DFT results

We ran PET-MAD-S 1.6 (machine-learned potential) on AgCa2Pb (Amm2, No. 38) and found that its shear modulus (Hill average) is 20.25 GPa, its Young's modulus (Hill average) is 50.59 GPa, its Poisson's ratio (Hill average) is 0.249, its longitudinal speed of sound in a polycrystal is 3.269 km/s, its transverse speed of sound in a polycrystal is 1.889 km/s and its elastic Debye temperature is 203.4 K.

We ran PBEsol on Cu2ZnSnSSe3 (Cm) (+1% biaxial strain in the (001) plane) and found that its longest distance from Sn to its first shell of neighbours is 2.589 Å and its strain normal to the (001) plane is -1.269 %.

When BiRbTl2 (Fm-3m, No. 225) (cell parameters taken from KTl2Bi) is calculated with PBE, the lowest optical phonon at the zone centre (negative if imaginary) is 56.45 cm⁻¹.

We ran PBEsol on P2PtSn3 (P1, No. 1) (-0.8% (001) biaxial strain) and found that its density of states within about 0.4 eV of the Fermi level is 0.174 states/eV per atom, its energy relative to the unstrained cell is 1.264 meV/atom and its mean in-plane stress, positive in tension is -1.157 GPa.

We ran PBEsol on CoHf3Hg2Y3 (Amm2, No. 38) and found that its formation energy is -0.25 eV per atom.

We ran r2SCAN+D4 on α-quartz silica (P3121, No. 152) (-3% (0001) biaxial strain) and found that its calculated smallest direct gap is 6.891 eV. As measured, unstrained SiO2 (P42/mnm) has an optical gap of 8.75 eV (single crystal, 290 K, optical absorption threshold).

When O3VY (Pm-3m, No. 221) is calculated with PBEsol (remark: doubtful), the magnetic moment is 0.09 μB per atom.

When BaFe2O6Pb (P4/mmm, No. 123) ((001) plane strained biaxially by -2.4%, remaining dimensions unchanged) is calculated with PBE, the density of states within about 0.2 eV of the Fermi level is 0.273 states/eV per atom, the spin polarisation near the Fermi level is -7.50 %, the largest spin moment on one atom is 2.666 μB and the mean in-plane stress, positive in tension is -9.077 GPa.

When RhSi (P21/c) (-0.75% biaxial strain in the (001) plane) is calculated with PBE, the density of states within about 0.2 eV of the Fermi level is 0.098 states/eV per atom, the energy relative to the unstrained cell is 1.733 meV/atom and the mean in-plane stress, positive in tension is -2.695 GPa.

We ran LDA on AgAlCu2 (F-43m, No. 216) and found that its density of states within about 0.2 eV of the Fermi level is 0.254 states/eV per atom and its mean Fermi velocity is 12.83 10⁵ m/s.

When ZnSnO3 (zinc metastannate) (R-3, No. 148) (cell parameters taken from ZnGeO3) is calculated with PBEsol, the elastic constant C33 is 340.4 GPa and the elastic constant C44 is 63.43 GPa.

We ran PBEsol on β-tin silicon (remark: without LO-TO splitting) and found that its highest zone-center phonon is 336 cm⁻¹. In experiments on Si (Fd-3m), the highest zone-centre phonon is 521 cm⁻¹ (at room temperature, by Raman spectroscopy).

We ran PET-OMAD-S (machine-learned potential) on Al4Ga4NP7 (Cm, No. 8) and found that its lowest optical phonon at the zone centre (negative if imaginary) is 63.48 cm⁻¹.

When ordered Cd0.5Zn0.5O (R3m, No. 160) is calculated with PBEsol, the density is 6.257 g/cm³, the mean distance to the nearest neighbour is 2.018 Å, the lattice constant a is 3.366 Å, the lattice constant c is 17.02 Å and the mean distance from the Cd site to its 4 nearest neighbours is 2.171 Å.

When 4H-silicon carbide is calculated with LDA, the volume is 10.1 Å³ per atom. In the lab, SiC (R3m) shows a volume of 10.36 Å³/atom (diffraction).

When lithium niobite (LiNbO2) is calculated with PBEsol, the static dielectric constant is 14.5.

When Ge7Si4Sn3 (R3m, No. 160) (+0.8% (0001) biaxial strain) is calculated with PBE, the energy relative to the unstrained cell is 1.242 meV/atom and the mean in-plane stress, positive in tension is 1.064 GPa.

When BiSb (bismuth antimonide) (Pm-3m, No. 221) is calculated with PBE (remark: doubtful), the density of states within about 0.2 eV of the Fermi level is 0.625 states/eV per atom.

When InGaAl2N4 (P-4m2) is calculated with MACE-MPA-0+D3(BJ) (machine-learned potential), the bulk modulus is 179 GPa.

When Y3Sc2GaN6 (Cm) (on the lattice of Y3Sc2InN6) is calculated with PBEsol, the mean distance to the nearest neighbour is 2.248 Å and the mean distance from the Ga site to its 6 nearest neighbours is 2.301 Å.

We ran PBEsol on Pb8S3Se5 (Pm) (remark: doubtful: the gap is so narrow that the bands may be inverted) and found that its hole mass (harmonic mean over directions) is 0.105 m_e.

We ran LDA on Ag6InSn (Pmm2, No. 25) and found that its density of states within about 0.2 eV of the Fermi level is 0.315 states/eV per atom.

We ran PBE on PbRu2SnO6 (R3) (remark: doubtful: it relaxed to a cell whose proportions differ from the given one's by over 8%; without LO-TO splitting) and found that its highest zone-center phonon is 543 cm⁻¹.

We ran PET-OMat-S (machine-learned potential) on C2SiZr (R3m, No. 160) (remark: without LO-TO splitting) and found that its highest zone-center phonon is 749 cm⁻¹.

We ran r2SCAN on PbSSeSn (Pm, No. 6) and found that its electron effective mass is 0.22 electron masses.

We ran PBE on hexagonal WO3 (P6/mmm) and found that its volume is 15.4 Å³ per atom. Experimentally, it has a volume of 14.99 Å³/atom (diffraction).

We ran PBEsol on AlCo4Ta (P-3m1, No. 164) (opposite spins on successive (11-20) layers) (remark: doubtful: the cell isn't fully relaxed) and found that its density of states within about 0.4 eV of the Fermi level is 1.203 states/eV per atom, its spin polarisation near the Fermi level is -14.27 %, its largest spin moment on one atom is 0.892 μB and its energy relative to the ferromagnetic start is 0.26 meV per Co atom.

We ran rSCAN on ordered Ga0.6Al0.4Sb (Imm2, No. 44) and found that its calculated band gap is 0.82 eV. Measurements on Ga0.6Al0.4Sb (alloy, F-43m) find a band gap of 1.16 eV (300 K, cast ingot, p-type 8.6e17 to 2.8e18 cm-3, optical).

When a freestanding sheet of BAs (boron arsenide) is calculated with PBEsol, the mean in-plane Young's modulus of the sheet is 118.7 N/m.

We ran RPBE on CuNaSe (P4/nmm, No. 129) (-2.4% uniaxial deformation along [110]) and found that its calculated band gap is 0.17 eV.

When Co2K2O7Si2 (P-31m, No. 162) is calculated with PBE+U, the magnetic moment is 0.46 μB per atom.

We ran PBEsol on L21 CrRu2Si (remark: not the ground state) and found that its lowest optical phonon at the zone centre (negative if imaginary) is 251.8 cm⁻¹.